WSTe, neutral W on the Te site (W$_\text{Te}$) in a sheet, periodic cell with 48 atoms by PBEsol (remark: doubtful) → CBM depth below vacuum 4.84 eV
SrLa$_{2}$Rh$_{9}$ (R$\bar{3}$m, #166), neutral La vacancy defect (Vac$_\text{La}$), 36-atom supercell, elemental reference states by r²SCAN+D3(BJ)-ATM+SOC (remark: doubtful: it includes the strain energy of another functional's geometry) → defect formation enthalpy ΔH$_{f}$ 4.65 eV
Y$_{8}$Ti (101) surface (I4/mmm, #139), 8.8 Å slab by LDA → WF 3.02 eV
sphalerite-type cadmium(II) selenide by Stillinger-Weber (force field) → average volume per atom 27.7 Å³/atom [experiment: CdSe (P63mc): volume 28.05 Å³/atom (diffraction)]
Ge2SSe3 (Cm) by HSE06+D3(BJ) → calculated maximum bandgap in the neighbourhood of the Fermi energy 2.121 eV, calculated HOMO-LUMO energy gap ΔE$_{HL}$ 2.121 eV
Cr$_{6}$AlP (Pm$\bar{3}$, #200), Bi-on-P substitution (Bi$_\text{P}$), 1/4 substitution by LDA → density of states within about 0.4 eV of the Fermi energy 0.747 states/eV per atom
TaSi$_{2}$ (tantalum disilicide) (P3$_{2}$12, #153), Mo-on-Ta substitution (Mo$_\text{Ta}$), 1/9 substitution by SCAN+rVV10 → density of states within about 0.4 eV of the Fermi energy 0.284 states/eV per atom
AgCo$_{2}$NiF$_{8}$, (010)-oriented film, approximately 10 Å thick, indexed in the ordered unit cell, with Br on the outermost F sites by PBEsol → density of states within about 0.2 eV of the Fermi energy 0.802 states/eV per atom, spin polarisation in the vicinity of the Fermi level -86.09 %, max. atomic spin moment m$_{s}$ 2.804 Bohr magnetons